{"compound": "AlNbO4", "space_group": "#119", "method": "r²SCAN", "a-axis length [Å]": 3.806, "cell parameter along the c axis [Å]": 9.460, "ρ [g/cc]": 4.457, "nearest-neighbor distance averaged over all atoms [Å]": 1.925, "mean nearest-neighbour (NN) distance of aluminum for a coordination number of 6 [Å]": 1.928}
{"compound": "Cs3RbNa2P2", "space_group": "#156", "method": "r²SCAN", "a-axis length [Å]": 5.276, "cell parameter along the c axis [Å]": 12.57, "ρ [g/cc]": 3.245, "nearest-neighbor distance averaged over all atoms [Å]": 3.327}
{"compound": "CrN", "space_group": "#139", "method": "PBEsol", "a-axis length [Å]": 2.883, "cell parameter along the c axis [Å]": 4.057, "ρ [g/cc]": 6.500, "nearest-neighbor distance averaged over all atoms [Å]": 2.029, "expt.": "CrN (NaCl type, Fm-3m): density = 6.1 g/cm³ (X-ray density, X-ray powder diffraction)"}
{"compound": "BaMnGe", "space_group": "P4/nmm", "system": "at 4 GPa", "method": "PBEsol", "a-axis length [Å]": 4.006, "cell parameter along the c axis [Å]": 7.924, "ρ [g/cc]": 6.917, "nearest-neighbor distance averaged over all atoms [Å]": 2.671, "min. Ba–1NN distance [Å]": 3.168, "longest Ba bond length in the first coordination shell [Å]": 3.168, "expt.": "BaMnGe (P4/nmm) at ambient pressure: a = 4.507 Å (powder, neutron diffraction at low temperature)"}
{"compound": "BiSbP2S2", "space_group": "#1", "method": "r²SCAN+D3(BJ)", "a-axis length [Å]": 4.538, "lattice parameter b [Å]": 6.046, "cell parameter along the c axis [Å]": 6.760, "ρ [g/cc]": 4.733, "nearest-neighbor distance averaged over all atoms [Å]": 2.272, "mean nearest-neighbour (NN) distance of antimony for a coordination number of 2 [Å]": 2.529}
{"compound": "GeSn2", "space_group": "#156", "method": "r²SCAN", "a-axis length [Å]": 4.447, "cell parameter along the c axis [Å]": 21.84, "ρ [g/cc]": 5.506, "nearest-neighbor distance averaged over all atoms [Å]": 2.683, "min. Sn–1NN distance [Å]": 2.651, "longest Sn bond length in the first coordination shell [Å]": 2.839}
{"compound": "ZrMoSe3Te", "space_group": "#156", "system": "at 2 GPa", "method": "r²SCAN+rVV10", "a-axis length [Å]": 3.478, "cell parameter along the c axis [Å]": 13.11, "ρ [g/cc]": 6.669, "nearest-neighbor distance averaged over all atoms [Å]": 2.638, "min. Mo–1NN distance [Å]": 2.565, "longest Mo bond length in the first coordination shell [Å]": 2.567}
{"compound": "rock-salt YSe", "space_group": "#225", "method": "PBEsol", "a-axis length [Å]": 5.692, "ρ [g/cc]": 6.047, "nearest-neighbor distance averaged over all atoms [Å]": 2.846, "mean nearest-neighbour (NN) distance of yttrium for a coordination number of 6 [Å]": 2.846, "expt.": "a = 5.71 Å (rock-salt)"}
{"compound": "FeTaO4", "space_group": "I-4m2", "system": "-1.2% biaxial strain in the (001) plane", "method": "HSE06", "a-axis length [Å]": 5.383, "lattice parameter b [Å]": 5.384, "cell parameter along the c axis [Å]": 10.13, "ρ [g/cc]": 6.804, "nearest-neighbor distance averaged over all atoms [Å]": 1.961, "min. Ta–1NN distance [Å]": 1.945}
{"compound": "RaTiO3", "space_group": "#221", "method": "r²SCAN", "a-axis length [Å]": 4.050, "ρ [g/cc]": 8.044, "nearest-neighbor distance averaged over all atoms [Å]": 2.193, "mean nearest-neighbour (NN) distance of titanium for a coordination number of 6 [Å]": 2.025}
{"compound": "Co4AlIn2Ge", "space_group": "#47", "system": "+3% biaxial strain in the (001) plane", "method": "r²SCAN", "a-axis length [Å]": 3.092, "lattice parameter b [Å]": 4.350, "cell parameter along the c axis [Å]": 8.277, "ρ [g/cc]": 8.427, "nearest-neighbor distance averaged over all atoms [Å]": 2.546, "min. Co–1NN distance [Å]": 2.473}
{"compound": "Si3CSn2", "space_group": "Imm2", "system": "-0.75% biaxial strain in the (100) plane", "method": "r²SCAN", "a-axis length [Å]": 3.826, "lattice parameter b [Å]": 3.884, "cell parameter along the c axis [Å]": 16.52, "ρ [g/cc]": 4.514, "nearest-neighbor distance averaged over all atoms [Å]": 2.309, "min. C–1NN distance [Å]": 2.111}